Computed values

Q: What does rev-vdW-DF2 give for Sr₂SnI₆ in No. 166?
A: The volume is 43.8 Å3/atom.

Task: estimate the GGA-PBEsol result for Ru₂AgCu₅ in No. 156 (uniaxial strain ε = +3% along [0001]).
Answer: volume 12.9 Å3/atom

Task: estimate the LDA result for Cs₂KRbTe₆ in No. 8 (remark: doubtful: it includes the strain energy of another functional's geometry).
Answer: heat of formation -0.70 eV/atom

Task: estimate the HSE06 result for α-Hg.
Answer: volume 27.7 Å3/atom
In experiments on Hg (R-3m), the volume is 23.35 Å³/atom (diffraction).

Task: estimate the r²SCAN result for Zr₂IrPd₃Si₄ in No. 115.
Answer: crystal density 8.424 g/cm^3, average nearest-neighbor distance ⟨dNN⟩ 2.489 Å, a 3.857 Å, unit cell dimension c 10.69 Å and d_avg (Pd site to first-shell neighbours) 2.428 Å

Task: estimate the N12 result for AlBPSb in No. 6.
Answer: computed bandgap 0.00 eV

Task: estimate the MS0 result for BiSbO4 in I41/amd (on the lattice of BiVO4).
Answer: directionally averaged hole effective mass (harmonic mean) 0.682 m0

Task: estimate the LDA result for C₈H₈OSe₂ in No. 2 (at a pressure of 2 GPa).
Answer: directionally averaged hole effective mass (harmonic mean) 2.135 m0

Q: What does GGA-PBEsol give for CrHfF₆ in No. 139?
A: The a is 5.630 Å, the unit cell dimension c is 8.557 Å, the crystal density is 4.217 g/cm^3, the average nearest-neighbor distance ⟨dNN⟩ is 1.974 Å, the minimum first-shell distance around Cr is 1.979 Å and the longest Cr–neighbour distance in the first coordination sphere is 1.979 Å.

Task: estimate the WC result for AuAg₂Te₂ in No. 12 (biaxial ε∥ = +2.4%, (010) plane).
Answer: reflectance R at λ = 589 nm 51.84 %, 589 nm refractive index 2.892, Im(ñ) at 589 nm 2.978, 193 nm refractive index 1.219 and Im(ñ) at 193 nm 1.753

Task: estimate the HSE06 result for ZnPb₄S₄Se in No. 160.
Answer: computed bandgap 1.00 eV

Task: estimate the r²SCAN result for Fe₃Rh₄Si in No. 139.
Answer: magnetization M 0.00 μB per atom